Computed values

HSE06+D3(BJ) run on monoclinic TaPt₃Se₈ (space group C2/m), uniaxially strained by +0.8% along [001] finished: N(E) within ~0.4 eV of E_F = 0.231 states/eV per atom, elastic strain energy = 0.445 meV/atom, σ_uniaxial (tensile > 0) = 0.831 GPa
SOGGA run on Ca3Ni8Ga (space group R3m), at 5 GPa finished: N(E) within ~0.4 eV of E_F = 0.764 states/eV per atom
HSE run on orthorhombic ordered YTi₀.₅Hf₁.₅Ir₃ (space group Immm) finished: N(E) within ~0.4 eV of E_F = 0.389 states/eV per atom
r2SCAN+rVV10 run on HfTi3MoS10 (space group P3m1) finished: N(E) within ~0.4 eV of E_F = 0.251 states/eV per atom
r²SCAN run on orthorhombic Mn₃Zn₁₁ (space group Immm), under biaxial strain of -3% in the (001) plane, other dimensions fixed finished: N(E) within ~0.4 eV of E_F = 0.344 states/eV per atom, spin polarisation near the Fermi level = -38.47 %, maximum site-projected spin moment = 3.774 Bohr magnetons
r2SCAN+D4 run on orthorhombic CuInSbSe₄ (space group Imma), cell parameters taken from CuInSbS₄ finished: N(E) within ~0.4 eV of E_F = 0.230 states/eV per atom
vdW-DF-cx run on YCo3 (space group R-3m), +2.4% uniaxial strain along [0001] finished: N(E) within ~0.4 eV of E_F = 1.357 states/eV per atom, spin polarisation near the Fermi level = -53.94 %, maximum site-projected spin moment = 1.353 Bohr magnetons [expt.: unstrained YCo3 (R-3m): ordered moment = 0.4 μB (single crystal, for Co, polarised neutron diffraction)]
r²SCAN run on Ti2Ru2CoCuAl2 (space group I-4) finished: N(E) within ~0.4 eV of E_F = 0.421 states/eV per atom, relative energy vs. the P4̄m2 ordering with 100% heteroatomic pairs = -12.06 meV/atom
AM05 run on Rh4IrPtAl6 (space group P4/mmm) finished: N(E) within ~0.4 eV of E_F = 0.313 states/eV per atom
r2SCAN+rVV10 run on monoclinic ScBi₃Ru₂O₉ (space group C2/m), 20 GPa finished: N(E) within ~0.4 eV of E_F = 0.265 states/eV per atom, spin polarisation near the Fermi level = -68.74 %, maximum site-projected spin moment = 0.713 Bohr magnetons
LAK run on tetragonal Ru₂Ir₉Co (space group P4/mmm) finished: N(E) within ~0.4 eV of E_F = 0.869 states/eV per atom, spin polarisation near the Fermi level = -4.33 %, maximum site-projected spin moment = 2.242 Bohr magnetons
optPBE-vdW run on orthorhombic CoAlSn (space group Pnma), cell parameters taken from CoAlGe finished: N(E) within ~0.4 eV of E_F = 0.497 states/eV per atom